DFT results

According to hybrid DFT (HSE06), CaBiSe$_2$F [P4/nmm] has a theoretical band gap of 0.9 eV.
According to PET-MAD-S 1.6+D3(BJ) (machine-learned potential), AgScF$_4$ [P4/mmm] has a formation energy of -3.2 eV/atom.
At the PET-OMat-S (machine-learned potential) level, HfTiZr$_4$In$_4$ [P4/m] shows a shear modulus (Hill average) of 54.12 GPa, a Young's modulus (Hill average) of 136.3 GPa, an elastic constant C11 of 159.0 GPa, an elastic constant C12 of 56.93 GPa, an elastic constant C13 of 74.69 GPa and an elastic constant C33 of 122.0 GPa.
In the lab, MoNi4 (I4/m) shows a volume of 11.66 Å³/atom (diffraction). At the DFT (LDA) level, MoNi$_4$ [I4/m] shows a volume of 11 Å³/atom.
According to r²SCAN+rVV10, FeI$_3$ [R-3] has a volume of 35 Å³/atom.
At the PET-OMAD-S+D3(BJ) (machine-learned potential) level, CH3F2NOS [P-1] (at 2 GPa) (remark: without LO-TO splitting) shows a highest zone-center phonon frequency of 3084 cm-1.
According to AM05, Ti2Al3Ir3 [R-3m] has a density of states within about 0.4 eV of the Fermi level of 0.468 states/eV per atom.
At the PET-OMat-S (machine-learned potential) level, Ca$_2$LaPt$_2$PdCd$_3$ [Amm2] shows a volume of 23 Å³/atom.
According to HSE06+D3(BJ), C10H10Fe [P21/c] (at 4 GPa) has a volume of 7 Å³/atom.
At the hybrid DFT (HSE06) level, Mg$_2$HgZnS$_4$ [R3m] shows a volume of 23 Å³/atom.
At the AM05 level, Rh$_5$Fe [P4/mmm] (remark: not the ground state; doubtful: it includes the strain energy of another functional's geometry) shows a formation energy of 0.0 eV/atom.
According to OFR2, C3H6N8O [P21/c] (at 4 GPa) has a theoretical band gap of 2.9 eV.
At the MS-PBEl level, C$_7$H$_6$N$_4$O [P-1] (remark: doubtful: it includes the strain energy of another functional's geometry) shows a formation energy of 0.1 eV/atom.
At the DFT (LDA) level, BaCu$_2$GeS$_4$ [I222] (remark: doubtful: the gap is so narrow that the bands may be inverted) shows a mean electron effective mass of 0.35 m_e.
According to DFT-PBEsol, LiLuF4 [I41/a] (started as I41/a) has a volume of 11 Å³/atom.
According to DFT-PBEsol, ZrSnSi$_6$C$_4$Ge$_4$ [Amm2] has a formation energy of 0.2 eV/atom.